Computed values

Formula, Symmetry, System, Functional, Remark, Result, lab value
Cu2 Ni1(10-11) slab, P-3m1, 10.2 Å film, HSE, -, calculated band gap 0.00 eV, -
Ca3 La5 Se8, R-3m, "neutral La vacancy (site 3 of 3), 32-atom cell, from the pure elements", HSE, doubtful: it includes the strain energy of another functional's geometry, formation energy 1.58 eV, -
Cd3Zn2SeTe4, Imm2, "(100) surface, 8.8 Å film", HSE, -, calculated smallest direct gap 2.216 eV, -
Mg1 Pb3 S8 Sn3 Zn1, Cm, -, GGA-PBEsol, -, formation energy -0.60 eV/atom, -
Al5 Ga1 Ti8, Immm, -, HSE, -, density of states within about 0.4 eV of the Fermi level 0.429 states/eV per atom; energy of mixing from Ti4Al3 and Ti4Ga3 in the P6/mmm structure -4.666 meV/atom, -
delta-LiAlO2, -, -, r²SCAN, -, volume 7.7 Å³/atom, "LiAlO2 (P41212): volume = 10.43 Å³/atom (345 K, diffraction)"
Al5 Cu2 Ir2 Ni1(010) slab, Amm2, 8.3 Å film, r²SCAN, -, calculated band gap 0.00 eV, -
As5 Ga4 In1, I-4m2, -, SevenNet-l3i5 (machine-learned potential), without LO-TO splitting, highest zone-center phonon 239 cm-1, -
ZrTaSi, P4/nmm, "(100) surface, 3.8 Å film", DFT-LDA, -, density of states within about 0.2 eV of the Fermi level 1.173 states/eV per atom, -
Ge1 La3 Pd3, -, "(010) slab, about 9 Å thick (on the ordered crystal's own axes)", GGA-PBEsol, -, lattice constant a 4.131 Å; lattice constant b 18.75 Å; mean distance to the nearest neighbour 2.728 Å; height between the outermost atoms 6.952 Å, -
wurtzite-stannite Ag2HgGeS4, -, -, r²SCAN, -, hole mass (harmonic mean over directions) 0.359 m_e; median energy of the optical transitions 4.985 eV, -
Cd1 Hg3 S3 Se1, R3m, "Al-on-Hg substitution (next to 1 S and 3 Se), 1 in 12", SG4, -, calculated gap between filled and empty levels 0.000 eV, -
C1 N1 Nb1 Zr1, Pmm2, "neutral Zr vacancy (next to 2 C and 4 N), 32-atom cell", optB88-vdW, -, density of states within about 0.4 eV of the Fermi level 0.332 states/eV per atom, -
Cu2 Pt2 Y1(100) slab, I4/mmm, 7.5 Å film, vdW-DF-C09, -, calculated band gap 0.00 eV, -
Se1 Si2 Te1 Zr2, P4mm, "Ge-on-Si substitution, 1 in 8", r²SCAN, -, density of states within about 0.4 eV of the Fermi level 0.171 states/eV per atom, -
Ba4SSe3, R-3m, "(11-20) surface, 9.2 Å film", r2SCAN+D4, -, electron affinity 1.71 eV, -